hybrid DFT (HSE06) run on scandium bismuth telluride Sc3BiTe2 (I4/mmm), (110)-oriented surface, 8.8-Å-thick slab finished: theoretical band gap = 0.0 eV
vdW-DF-C09 run on TiPt4Se5Te5 (P3m1), neutral Te vacancy (site 3 of 5), 45-atom cell, from the pure elements (remark: doubtful: it includes the strain energy of another functional's geometry) finished: defect formation energy = 2.0 eV
hybrid DFT (HSE06) run on Mg-Zr-Ru-Rh compound MgZrRuRh (P4mm), Li_Mg center, substitution level 1/8 finished: density of states within about 0.4 eV of the Fermi level = 0.347 states/eV per atom
DFT (r2SCAN) run on GaSi3C3N (Pm), neutral V_Ga center, 32-atom host supercell finished: theoretical widest gap near the Fermi level = 1.496 eV, theoretical gap between filled and empty levels = 0.000 eV
MACE-MPA-0 (machine-learned potential) run on MgScPd5Pt (I212121) finished: shear modulus (Hill average) = 49.01 GPa, Young's modulus (Hill average) = 130.3 GPa, highest zone-centre vibration of the computed cell = 240.5 cm⁻¹, energy of mixing from MgScPd6 and MgScPt6 in the P4/mmm structure = -7.199 meV/atom, Poisson's ratio (Hill average) = 0.330, longitudinal speed of sound in a polycrystal = 4.337 km/s
WC run on scandium indium aluminum nitride ScIn2AlN4 (R3m), (11-20)-oriented surface, 6.3-Å-thick slab finished: work function = 4.4 eV
PET-OMat-S+D3(BJ) (machine-learned potential) run on Na2BaSiSe4(100) surface (I-42m), 7.4-Å-thick slab finished: surface energy = 0.4 J/m2
DFT (PBEsol) run on MgZn2HgSSe3 (Pm) finished: mean distance from Mg to its 4 nearest neighbours = 2.544 Å, mean distance from Zn to its 4 nearest neighbours = 2.427 Å
DFT (r2SCAN) run on Mg7Sn (I4/mmm) finished: lattice constant a = 4.470 Å, lattice constant c = 18.02 Å, density = 2.664 g/cm³, mean distance to the nearest neighbour = 3.157 Å, shortest distance between two atoms = 3.155 Å
DFT (r2SCAN) run on Hf-Mn-Rh compound Hf2MnRh, (110) thin film, t ≈ 9 Å, outermost Mn atoms replaced with Cu finished: theoretical band gap = 0.0 eV
N12 run on CsCl-type YbIr(110) surface, 11.6-Å-thick slab finished: work function = 3.3 eV
DFT (r2SCAN) run on K5PdO2I (P4/mmm), Ba_K center (14-fold site), substitution level 1/20 finished: theoretical widest gap near the Fermi level = 0.752 eV, theoretical gap between filled and empty levels = 0.000 eV
hybrid DFT (HSE06) run on titanium boride Ti3B4 (C2/m), Cd_Ti center (7-fold site), substitution level 1/15 finished: substitution energy = 4.2 eV
optB88-vdW run on mercury arsenide HgAs2 (P-3m1), (11-20)-oriented surface, 11.1-Å-thick slab (remark: doubtful) finished: work function = 4.3 eV
DFT-LDA run on Mg-Zr-In compound MgZr2In (P4/mmm), Sn_In center, substitution level 1/8 finished: density of states within about 0.4 eV of the Fermi level = 0.834 states/eV per atom
PBEsol+D3(BJ) run on paratellurite (TeO2), Li_Te center, dopant: Li, 25% finished: theoretical widest gap near the Fermi level = 0.902 eV, theoretical gap between filled and empty levels = 0.000 eV; vs observed: undoped TeO2 (P43212): band gap = 3.69 eV (powder, 295 K, diffuse reflectance)
hybrid DFT (HSE06) run on silver gold aluminum oxide AgAuAl2O4 (P-6m2), neutral V_Au center, pure-element reservoirs, 32-atom supercell (remark: doubtful: it includes the strain energy of another functional's geometry) finished: defect formation energy = 0.3 eV
DFT (PBEsol) run on iron cobalt palladium phosphide FeCoPd2P2 (P-4m2), As_P center, substitution level 1/8 finished: density of states within about 0.4 eV of the Fermi level = 0.665 states/eV per atom
DFT (r2SCAN) run on lithium barium niobium oxide Li3BaNb4O12 (Im-3), neutral O_i center, 40-atom host supercell finished: density of states within about 0.4 eV of the Fermi level = 0.000 states/eV per atom
DFT (PBEsol) run on Ta-Nb-W compound Ta4NbW (P4/mmm) finished: lowest optical phonon at the zone centre (negative if imaginary) = 50.17 cm⁻¹
DFT (r2SCAN) run on Ta-Rh-Pt compound TaRh6Pt5 (Cmmm), neutral Ta_Pt center (site 2 of 3), pure-element reservoirs, 36-atom supercell finished: defect formation energy = -1.3 eV
DFT (r2SCAN) run on Au3Cu (Pm-3m), Be substituting for Au, 1 in 24 finished: substitution energy = 0.3 eV
DFT (r2SCAN) run on cesium rubidium sodium sulfide CsRbNa2S2 (P4mm), Cd_Na center, substitution level 1/8 finished: substitution energy = 2.2 eV
DFT (PBEsol) run on manganese nickel antimonide MnNi6Sb (P-6m2) (remark: not the ground state) finished: lattice constant a = 5.104 Å, lattice constant c = 4.131 Å